DFT (PBE) gives MgGePSb (#160) a V/N of 27.5 A^3/atom.
DFT (PBEsol) predicts that ordered Nb0.5Ta0.5N (#164) has a crystallographic density D_x of 11.80 g/cm^3, a mean NN distance of 2.215 Å, a lattice parameter a of 2.899 Å, a lattice constant c of 5.839 Å and a mean Nb-site bond distance (CN = 6) of 2.233 Å.
SevenNet-0 (machine-learned potential) predicts that Ag2PtNi (#156) has a bulk elastic modulus of 144 GPa.
DFT (PBEsol) gives beta-tin Si (I41/amd) (+1% biaxial strain in the (001) plane) (remark: without LO-TO splitting) a maximum zone-center phonon frequency (no LO-TO splitting) of 323 cm^-1. In the lab, unstrained Si (diamond cubic, Fd-3m) shows a highest zone-centre phonon of 520.4 cm⁻¹ (Raman spectroscopy).
PET-OMat-S (machine-learned potential) predicts that CrTaO4 (Cmmm) has a V/N of 11.3 A^3/atom.
SCAN gives bcc Fe (Im-3m) (+1.5% uniaxial strain along [110]) a net magnetic moment μ of 2.54 μB per atom. Experiment gives unstrained Fe (bcc, Im-3m) a saturation moment per atom of 2.2 μB.
DFT (PBEsol) gives MnAs2O4 (P42/mbc) (remark: not the ground state) a net magnetic moment μ of 0.71 μB per atom.
hybrid DFT (HSE06) gives SiZr2TiO8 (Pmm2) a theoretical E_g (direct) of 3.868 eV.
vdW-DF-C09 gives fluorite TiO2 (#225) a V/N of 9.2 A^3/atom. Experiment gives TiO2 (P42/mnm) a volume of 10.39 Å³/atom (300 K, diffraction).
PET-OMat-S (machine-learned potential) predicts that willemite-II Si3N4 (#220) has a V/N of 9.8 A^3/atom. As measured, Si3N4 (P63/m) has a volume of 10.39 Å³/atom (150 K, diffraction).
GFN1-xTB (tight binding) predicts that PbSi5C3Ge3 (#156) has an elastic tensor component C33 of 219.1 GPa and an elastic tensor component C44 of 31.29 GPa.
mBJ gives HfSi3C4 (#156) (at a pressure of 6 GPa) a hole effective mass (harmonic mean over directions) of 0.480 m_0.
hybrid DFT (HSE06) gives an isolated sheet of CrMoO6 (-0.5% equibiaxial in-plane strain) a theoretical E_g (direct) of 2.776 eV.
LAK predicts that cubic perovskite BiFeO3 has a net magnetic moment μ of 0.99 μB per atom. Experimentally, BiFeO3 (perovskite) has a saturation moment per atom of 0.01 μB (in a saturating field, 5 K, weak ferromagnetism of canted antiferromagnet, epitaxial film, SQUID magnetometry).
DFT (PBEsol) predicts that Zr5Al2C3 (R-3m) has a V/N of 16.2 A^3/atom.
hybrid DFT (HSE06) gives ordered Hg0.5Zn0.5S (#186) a theoretical E_g (direct) of 1.141 eV.